r2SCAN gives Dy<sub>8</sub>Rh<sub>5</sub>C<sub>12</sub> (space group C2/m) a volume of 14.5 Å³ per atom.

r2SCAN gives Na<sub>3</sub>U<sub>3</sub>SnS<sub>8</sub> (space group R-3m) a volume of 25.0 Å³ per atom.

r2SCAN gives Mn<sub>2</sub>Pd<sub>8</sub>As (space group Immm) a volume of 15.4 Å³ per atom.

r2SCAN gives Hf2MoC3 (space group P-3m1) a volume of 11.7 Å³ per atom.

r2SCAN predicts that V13Fe2 (space group P-1) has a volume of 12.8 Å³ per atom.

r2SCAN gives CaPtGe<sub>2</sub> (space group Cmcm) a volume of 19.7 Å³ per atom.

r2SCAN gives Fe<sub>9</sub>Co<sub>7</sub> (space group Pm-3m) a volume of 11.4 Å³ per atom.

r2SCAN+U predicts that BaInNpBr<sub>6</sub> (space group P-31c) has a volume of 41.4 Å³ per atom.

r2SCAN gives MoPd<sub>2</sub>Zn (space group P4/mmm) a volume of 14.4 Å³ per atom.

r2SCAN gives Sc<sub>2</sub>PtAuGa<sub>4</sub> (space group Amm2) a volume of 17.1 Å³ per atom.

Measurements on HoZn (Pm-3m) find a volume of 22.33 Å³/atom (diffraction). r2SCAN predicts that HoZn (space group Pm-3m) has a volume of 21.9 Å³ per atom.

r2SCAN predicts that Sc<sub>6</sub>PdCu<sub>2</sub> (space group Immm) has a volume of 19.9 Å³ per atom.